Simulation summary

Re2Os2P (P63/mmc) | PBE | shear modulus G: 184 GPa | Young modulus: 468 GPa
AgCuS (Cmcm, no. 63) | HSE06 | calculated bandgap: 1.03 eV [experiment: AgCuS (room-temperature orthorhombic (beta), Cmc21): band gap 0.9 eV (optical diffuse reflectance)]